Simulation summary

When beta-GaS (P63/mmc) (on the r2SCAN+rVV10 structure) is calculated with r2SCAN+rVV10 with independent particles and HSE06's gap, the electronic permittivity is 6.17. Experiment gives it an electronic permittivity of 6.7 (hexagonal, in the basal plane).
We ran r2SCAN meta-GGA on B1 LiCl (using r2SCAN+D4 cell and atomic positions) and found that its electronic permittivity is 2.84. As measured, it has an electronic permittivity of 2.78.
When NaCl-type RbBr (geometry optimized at the r²SCAN+rVV10 level) is calculated with HSE06 hybrid DFT (remark: on the structure from r²SCAN+rVV10), the electronic permittivity is 2.42. As measured, it has an electronic permittivity of 2.33 (rock-salt, square of optical refractive index).
When B1 AgCl is calculated with HSEsol, the electronic permittivity is 4.40. As measured, it has an electronic permittivity of 3.97.
When Mo3K2O10 (C2/c) is calculated with HSEsol, the electronic permittivity is 2.98.
We ran revPBE+D3 on LiBaF3 (Pm-3m) and found that its electronic permittivity is 2.58.
When alpha-CsCl (Pm-3m) (on the r2SCAN+rVV10 structure) is calculated with DFT (PBEsol) (remark: on the structure from r²SCAN+rVV10), the electronic permittivity is 2.95. As measured, CsCl (Pm-3m) has an electronic permittivity of 2.6 (square of refractive index).
We ran DFT (PBE) on Y3Ga5O12 (Ia-3d) and found that its electronic permittivity is 4.18. When it is measured, the electronic permittivity is 3.72 (garnet).
We ran r2SCAN meta-GGA on α-NbO2 (using r2SCAN+D4 cell and atomic positions) and found that its electronic permittivity is 9.83. As measured, NbO2 (I41/a) has an electronic permittivity of 7.2 (low-temperature phase (distorted rutile), in the basal plane, 298 K, IR reflectance oscillator fit).
We ran RPBE on ferroelectric NbLiO3 (R3c) and found that its electronic permittivity is 5.03. Experiment gives it an electronic permittivity of 4.5 (single crystal, at 1060 nm, square of refractive index at 1.06 um).
We ran revPBE on K2CrO4 (Pnma) (remark: it relaxed far from the starting structure) and found that its electronic permittivity is 2.43.
We ran revPBE+D3 on gamma-AgI and found that its electronic permittivity is 5.17. In experiments on it, the electronic permittivity is 4.72 (zinc blende).